DFT results

WC gives the (100) surface of YGaAlN3 in P21 (15.3 Å film) a calculated band gap of 2.27 eV.
HSE06@PBE gives a (111) slab of cubic Li₂O (lithium oxide) in #225 (13.2 Å thick film) a calculated band gap of 4.32 eV. Experiment gives bulk Li2O (Fm-3m) a band gap of 8.0 eV.
LDA gives the (0001) surface of SnGe in R-3m (14.3 Å film, hydrogen-capped) a calculated band gap of 0.00 eV.
HSE06@PBE predicts that a (001) slab of tetragonal K₂MgH₂F₂ in #139 (19.9 Å thick film) has a calculated band gap of 4.45 eV.
HSE06@PBE gives a 2D sheet of monoclinic ordered MoS₁.₅Se₀.₅ in #8 (layer count 1) a calculated band gap of 2.23 eV. Measurements on MoS1.5Se0.5 (alloy, P63/mmc) find an optical gap of 1.79 eV (1 layer, photoluminescence).
rev-vdW-DF2 gives orthorhombic Hf₂CSi in #44 a calculated band gap of 0.00 eV.
PBEsol predicts that a (0001) slab of phenacite-type germanium nitride (4.6 Å thick film) has a calculated band gap of 0.39 eV.
SCAN gives the (001) surface of AuCuSn2 in Pnnm (6.5 Å film) a calculated band gap of 0.00 eV.
r²SCAN gives orthorhombic La-Th-Zn compound LaThZn in #46 a calculated band gap of 0.00 eV.
r²SCAN predicts that a (110) slab of tetragonal Nb-Rh compound NbRh in #123 (4.0 Å thick film) has a calculated band gap of 0.00 eV. Experiment gives bulk NbRh (L1_0, P4/mmm) a band gap of 0 eV (a metal, no gap).
r²SCAN gives a (001) thin film of Pb (lead) (t ≈ 7 Å, outermost Pb atoms replaced with Ge) a calculated band gap of 0.00 eV.
PBE+D3(BJ) predicts that a 2D sheet of rhombohedral Sb₂SeTe₂ in #160 (layer count 1) has a calculated band gap of 0.87 eV. In experiments on bulk Sb2SeTe2 (R-3m), the band gap is 0.34 eV (296 K, optical transmission).